First-principles data

tetragonal PbAgO₂ [P4/mmm, #123]
functional: PBEsol
DOS near EF (about ±0.2 eV): 0.250 states/eV per atom
mean Fermi velocity ⟨vF⟩: 6.245 10⁵ m/s
modulus of rigidity (Hill average): 39.89 GPa
aggregate Young's modulus Y (VRH): 106.9 GPa
stiffness matrix element C11: 260.6 GPa
stiffness matrix element C12: 118.5 GPa

Tl2CdZnF6 [P4/mmm]
functional: optB88-vdW
E_form: -2.41 eV/atom

Pb3Sn3S4Se2 [P3m1], +2% uniaxial strain along [0001]
functional: r²SCAN
volume per atom: 27.0 Å³ per atom

BN [F-43m], -0.5% biaxial strain in the (111) plane
functional: r²SCAN
remark: without LO-TO splitting
highest Γ-point phonon frequency: 1058 cm^-1
expt.: unstrained BN (zinc blende (cubic), F-43m): highest zone-centre phonon = 1056 cm⁻¹ (Raman scattering)

tetragonal Y₂VSbO₈ [I4̄m2, #119]
functional: HLE16
calculated band gap: 3.35 eV

cubic GeF₃ [Fm3̄m, #225]
functional: r²SCAN
crystallographic density Dx: 3.298 g/cm³
⟨dNN⟩: 1.857 Å
lattice parameter a: 8.053 Å
mean bond length between the Ge site and its 6 nearest neighbours: 2.013 Å

monoclinic Au₂N₂C₂SO [Pm, #6]
functional: LDA
remark: doubtful: it relaxed to a cell whose proportions differ from the given one's by over 8%
calculated band gap: 1.48 eV

MnP-type nickel monosilicide, +0.75% uniaxial strain along [010]
functional: SOGGA
volume per atom: 11.7 Å³ per atom
expt.: unstrained NiSi (Pnma): volume = 12.10 Å³/atom (diffraction)

AlIn3AsBi3 [Pmm2]
functional: SevenNet-l3i5 (machine-learned potential)
volume per atom: 35.7 Å³ per atom

orthorhombic YGaAl₃N₅ [Imm2, #44], +1% biaxial strain in the (100) plane
functional: r²SCAN
remark: without LO-TO splitting
highest Γ-point phonon frequency: 787 cm^-1

YInF6 [Fm-3m]
functional: SevenNet-0 (machine-learned potential)
bulk modulus: 84 GPa

orthorhombic Hf₂Ta₂CN₃ [Pmmm, #47]
functional: PET-MAD-S 1.6 (machine-learned potential)
wavenumber of the lowest-lying optical phonon at the Brillouin zone centre (negative if imaginary): 27.49 cm^-1

C40 vanadium disilicide
functional: r²SCAN
wavenumber of the lowest-lying optical phonon at the Brillouin zone centre (negative if imaginary): 158.5 cm^-1

tetragonal BaSr₃Zn₂ [P4mm, #99]
functional: r²SCAN
remark: without LO-TO splitting
highest Γ-point phonon frequency: 113 cm^-1

tetragonal Hf₂Pd₃Ag [P4mm, #99]
functional: BEEF-vdW
E_form: -0.62 eV/atom

B-tantalum pentoxide [C2/c, #15], -1% biaxial strain in the (001) plane
functional: PET-OMAD-S (machine-learned potential)
E_strained − E_unstrained: 1.913 meV per atom
direction-averaged in-plane stress σip (positive for tension): -2.620 GPa